Simulation summary

| compound | symmetry | case | theory | remark | volume [Å³/atom] | lab value |
|---|---|---|---|---|---|---|
| NaFeSn₂O₆ | C2/c | biaxially strained by -0.8% in the (001) plane | MACE-MPA-0 (machine-learned potential) | not the ground state | 14.3 | - |
| Co3InN | Pm-3m | - | DFT (PBEsol) | - | 10.9 | - |
| Nb₅Sn₃ | I4/mcm | - | PET-OMAD-S (machine-learned potential) | - | 19.0 | - |
| Pb₂NbSnO₆ | P4/mmm | - | SevenNet-0 (machine-learned potential) | - | 14.1 | - |
| rutile SnO2 | P42/mnm | - | DFT (PBE) | - | 12.8 | volume = 11.92 Å³/atom (diffraction) |
| MgCdHgSe₃ | P3m1 | - | r2SCAN meta-GGA | - | 28.2 | - |
| ScTaBi₂Cl₂ | P2/m | - | r2SCAN+D3(BJ) | - | 25.2 | - |
| Mg3TeO6 | R-3 | - | CHGNet 0.3.0 (machine-learned potential) | - | 11.4 | - |
| SiAl₇ | P4/mmm | - | r2SCAN meta-GGA | - | 15.6 | - |
| hcp Ag | P6₃/mmc | - | GFN1-xTB (tight binding) | - | 18.9 | volume = 17.81 Å³/atom (diffraction) |
| NaCl-type RbI | - | 1.5 GPa | rSCAN | - | 45.6 | RbI (Fm-3m) at ambient pressure: volume = 49.21 Å³/atom (diffraction) |
| Fe₃Co | Cmmm | uniaxially strained by +1.5% along [001] | MEAM (force field) | - | 11.6 | - |
| Sb₂S₃ | R3̄m | biaxially strained by +1.2% in the (0001) plane | PBE+D3(BJ) | - | 23.9 | unstrained Sb2S3 (Pnma): volume = 24.37 Å³/atom (diffraction) |
| TiGe | P63/mmc | - | r2SCAN meta-GGA | - | 21.3 | - |
| tetragonal scheelite BiVO₄ | - | initially I41/a | MACE-MPA-0 (machine-learned potential) | - | 13.1 | BiVO4 (Pbcn): volume = 13.44 Å³/atom (diffraction) |
| CuAu-ordered Ga2PAs | P-4m2 | - | SevenNet-0 (machine-learned potential) | - | 22.1 | - |
| Al₂PAs | P3m1 | biaxially strained by +2.4% in the (0001) plane | r2SCAN+D3(BJ) | - | 22.3 | - |
| CsNaH2O2 | Pm | - | MACE-MPA-0 (machine-learned potential) | doubtful: it relaxed to a cell whose proportions differ from the given one's by over 8% | 20.5 | - |
| HfN | F4̄3m | biaxially strained by +1.2% in the (001) plane | PET-MAD-S 1.6 (machine-learned potential) | - | 14.8 | unstrained HfN (Fm-3m): volume = 11.53 Å³/atom (diffraction) |
| MoSTe | R3m | biaxially strained by +3.6% in the (0001) plane | PBE+D3(BJ) | - | 21.2 | - |
| AgGaOTe | R3m | 2 GPa | PET-OMat-S (machine-learned potential) | - | 18.7 | - |
| Mg₂Ga₂O₅ | P2₁/m | - | SevenNet-l3i5+D3(BJ) (machine-learned potential) | - | 12.0 | - |
| GeSi₁₁ | Pmm2 | uniaxially strained by +2% along [010] | GFN1-xTB (tight binding) | - | 22.4 | - |
| NbRu | P4/mmm | - | DFT (PBEsol) | - | 15.5 | volume = 15.88 Å³/atom (diffraction) |
| SrCaTi₂O₆ | Cmcm | - | rigid-ion Morse (force field) | - | 11.7 | - |
| PtPdNi₂Si₄ | Pm | biaxially strained by -3.6% in the (010) plane | PET-OMat-S (machine-learned potential) | - | 13.4 | - |
| MoSi₄C₅ | P3m1 | uniaxially strained by +1.6% along [112̄0] | DFT (PBEsol) | - | 10.9 | - |
| stannite Cu₂ZnGeTe₄ | - | biaxially strained by -1% in the (100) plane | PET-OMat-S (machine-learned potential) | - | 27.8 | - |
| In₄C₂Ge | R3m | 3 GPa | r2SCAN meta-GGA | - | 19.7 | - |
| PbCaSn2O6 | P4/mmm | - | DFT (PBE) | - | 13.7 | - |
| γ-GaSe | R3m | +3% biaxial strain in the (0001) plane | PET-OMat-S+D3(BJ) (machine-learned potential) | - | 25.5 | unstrained GaSe (P63/mmc): volume = 24.13 Å³/atom (diffraction) |
| face-centered cubic Pb | - | - | DFT (PBE) | - | 32.0 | volume = 30.33 Å³/atom (diffraction) |